DFT results

compound	space group	system	theory	remark	result	measured
NiPtSi	P3m1	(11-20) facet, 3.9 Å film	RPBE	-	calculated bandgap 0.00 eV	bulk NiPtSi (P-62m): band gap 0 eV (metallic, no gap)
As<sub>4</sub>Ga<sub>5</sub>P	Cm	P<sub>As</sub><sup>×</sup> (site 2 of 4), 30-atom cell	HSE06@PBE	-	calculated largest energy gap near the Fermi level 1.505 eV; calculated energy gap between occupied and unoccupied states 1.505 eV	GaP0.2As0.8 (alloy, F-43m): band gap 1.67 eV (polycrystal, 1e+17 carriers per cm³, 300 K, direct, electroreflectance)
Al<sub>3</sub>Cu<sub>2</sub>Ni	P-3m1	(10-10) facet, 14.3 Å film	optB86b-vdW	doubtful: it includes the strain energy of another functional's geometry	specific surface energy 1.53 J/m2	-
Sb<sub>4</sub>Se<sub>3</sub>Te<sub>3</sub>	C2/m	free-standing 2D crystal, 1 layer	PBE+D3	-	m<sub>h</sub>* (harmonic average over directions) 1.023 m0	-
VNbO4	I-4m2	(100) surface, 5.8 Å film	RPBE	doubtful: it includes the strain energy of another functional's geometry	specific surface energy 0.60 J/m2	-
wurtzite magnesium telluride	P6<sub>3</sub>mc	(11-20) facet, 11.4 Å film	HSE06@PBE	-	E<sub>vac</sub> − E<sub>CBM</sub> 2.89 eV	-
diantimony tritelluride	-	free-standing 2D crystal, under -2% of biaxial strain in its plane	PBEsol+D3(BJ)	-	E<sub>vac</sub> − E<sub>CBM</sub> 4.33 eV	-
CaCuP	P63/mmc	(11-20) surface, 6.0 Å film	GGA-PBE	-	E<sub>vac</sub> − E<sub>CBM</sub> 3.63 eV	-